At the r2SCAN meta-GGA level, Li2MgSi (F-43m) shows an a of 6.360 angstrom.

According to DFT (PBEsol), Mo$_{8}$Ru (I4/mmm, no. 139) has a mean density of states in a window of roughly ±0.2 eV centred on E$_{F}$ of 0.947 states/eV per atom, a Voigt–Reuss–Hill shear modulus of 116.9 GPa, a Hill Young's modulus E$_{H}$ of 308.2 GPa, an elastic stiffness coefficient c$_{11}$ of 467.1 GPa, an elastic stiffness coefficient c$_{12}$ of 189.3 GPa and an elastic stiffness coefficient c$_{13}$ of 190.2 GPa.

According to DFT (PBEsol), the (100) surface of Hf5NbIn2 (I4/mmm) (4.3 Å film) has a surface formation energy of 1.64 J/m2.

At the HSE06 hybrid DFT level, BaGeIn (11-20) (P3m1, no. 156) (6.8-Å-thick slab) shows a theoretical VBM–CBM gap of 0.00 eV.

At the revM11 level, Cd incorporated on the Li sublattice ($\mathrm{Cd_{Li}}$) in alpha-lithium oxide (doped with 2.5% cadmium) shows a theoretical highest occupied to lowest unoccupied eigenvalue gap of 6.071 eV, a total spin moment per cell of 1 μ_B and a maximum atom-resolved spin moment of 0.247 μ_B.

According to r2SCAN meta-GGA, a neutral native Mo interstitial ($\mathrm{Mo_{i}}$) in ordered MoS$_{1.5}$Se$_{0.5}$ (P-6m2, no. 187) (36-site supercell) has a total spin moment per cell of 4.02 μ_B and a maximum atom-resolved spin moment of 2.448 μ_B.

At the sX-LDA level, a two-dimensional structure of Br$_{6}$CaPb$_{2}$ (C2/m, no. 12) (2 layers thick) shows a VBM depth below vacuum of 7.62 eV.

When bulk ZrTiO4 (alloy, Pbcn) is measured, the band gap is 3.65 eV (diffuse reflectance at room temperature). At the DFT (PBEsol) level, the (001) surface of ZrTiO4 (C2/m) (21.7 Å film) shows a theoretical VBM–CBM gap of 2.61 eV.

At the r2SCAN meta-GGA level, Se incorporated on the S sublattice ($\mathrm{Se_{S}}$) (site 1 of 3) in a sheet of AlInS$_{3}$ (1 out of 24) shows an electron affinity (EA) of 4.49 eV.

According to MACE-MPA-0 (machine-learned potential), GaMnNiRu (F-43m, no. 216) has a heat of formation of -0.24 eV per atom.

According to HSE06 hybrid DFT, cryolite-type sodium hexafluoroscandate (001) (12.2-Å-thick slab) has an electron affinity (EA) of 0.85 eV.

At the DFT-LDA level, copper carbodiimide (CuCN$_{2}$) (Cmcm, no. 63) (remark: doubtful) shows a mean density of states in a window of roughly ±0.4 eV centred on E$_{F}$ of 0.358 states/eV per atom.

At the r2SCAN+rVV10 level, a neutral vacancy on the Cs sublattice ($\mathrm{V_{Cs}}$) (next to 4 As and 8 Cs) in cesium arsenide (Cs$_{3}$As) (P6$_{3}$cm, no. 185) (24-site supercell) shows a theoretical maximum bandgap in the neighbourhood of the Fermi energy of 0.428 eV and a theoretical highest occupied to lowest unoccupied eigenvalue gap of 0.000 eV.

At the HSE06 hybrid DFT level, HfMoNb$_{2}$ (110) (P4/mmm, no. 123) (4.6-Å-thick slab) shows a theoretical VBM–CBM gap of 0.00 eV.

At the r2SCAN meta-GGA level, Si incorporated on the Al sublattice ($\mathrm{Si_{Al}}$) (site 3 of 3) in Al$_{4}$Ca$_{2}$GePd$_{3}$ (P-4m2, no. 115) (doped with 5% silicon) shows a mean density of states in a window of roughly ±0.4 eV centred on E$_{F}$ of 0.432 states/eV per atom.

At the DFT-LDA level, Zr incorporated on the Sc sublattice ($\mathrm{Zr_{Sc}}$) in La$_{3}$ScZn$_{4}$ (P4/mmm, no. 123) (1 out of 4) shows a mean density of states in a window of roughly ±0.4 eV centred on E$_{F}$ of 0.956 states/eV per atom.

At the DFT (PBEsol) level, Sc2PdCuAl4 (Amm2) shows a θ$_{D}$ from elastic constants of 491.6 K.

At the vdW-DF-cx level, a neutral native Ta interstitial ($\mathrm{Ta_{i}}$) in MoS$_{2}$Se$_{2}$Ta (P-6m2, no. 187) (24-site supercell) shows a mean density of states in a window of roughly ±0.4 eV centred on E$_{F}$ of 0.288 states/eV per atom.

According to DFT (PBEsol), O$_{6}$Pb$_{3}$Sn (11-20) (R-3, no. 148) (8.9-Å-thick slab) has a surface formation energy of 0.81 J/m2.

According to DFT (PBEsol), ordered Si$_{0.5}$Ge$_{0.5}$ (001) (C2/m, no. 12) (H-terminated 20.1 Å slab) (remark: doubtful: the cell's symmetry or starting geometry may have kept it from a lower structure) has an electron affinity (EA) of 3.79 eV.

At the DFT (PBEsol) level, CuPdV$_{3}$ (110) (I4mm, no. 107) (6.4-Å-thick slab) shows an E$_{vac}$ − E$_{F}$ of 4.74 eV.

At the rVV10 level, a sheet of HfSbS4 (C2/m) (1 layer) shows a mean density of states in a window of roughly ±0.2 eV centred on E$_{F}$ of 0.345 states/eV per atom.

According to r2SCAN meta-GGA, the (101) surface of Mg4ZnIn5 (P4/mmm) (9.4 Å film) has a mean density of states in a window of roughly ±0.2 eV centred on E$_{F}$ of 0.350 states/eV per atom.

According to r2SCAN meta-GGA, Cu3Au-type Ir$_{3}$Ti (111) (11.1-Å-thick slab) has a surface formation energy of 2.73 J/m2.

According to DFT (PBEsol), a sheet of ScTeI has an electron affinity (EA) of 4.51 eV.

At the r2SCAN+D3(BJ)-ATM level, a two-dimensional structure of ClCuSe$_{2}$ (P2$_{1}$/c, no. 14) (1L) shows a cleavage energy of 0.27 J/m2.

At the HSE06 hybrid DFT level, Ag$_{2}$O$_{6}$PTa (C2/m, no. 12) shows a theoretical VBM–CBM gap of 3.90 eV.

According to r2SCAN meta-GGA, GeNiRhSi$_{3}$ (Pm, no. 6) has a mean density of states in a window of roughly ±0.4 eV centred on E$_{F}$ of 0.220 states/eV per atom and a mixing energy relative to RhNiSi$_{4}$ and RhNiGe$_{4}$ in the R-3m structure of 20.72 meV per atom.

According to HSE12, Co$_{2}$Ni$_{7}$ (11-20) (P-31m, no. 162) (6.4-Å-thick slab) (remark: doubtful: it includes the strain energy of another functional's geometry) has a surface formation energy of 1.73 J/m2.

According to DFT (PBEsol), NiRu$_{6}$Ta$_{5}$ (001) (Immm, no. 71) (19.1-Å-thick slab) has a mean density of states in a window of roughly ±0.2 eV centred on E$_{F}$ of 0.676 states/eV per atom.

According to r2SCAN meta-GGA, Ag$_{3}$PdSc$_{4}$ (P4/mmm, no. 123) has a mean density of states in a window of roughly ±0.4 eV centred on E$_{F}$ of 0.800 states/eV per atom.

According to v2-sregTM, VFeMnGeN (Fmmm) has a total magnetic moment per atom of 0.83 Bohr magnetons per atom.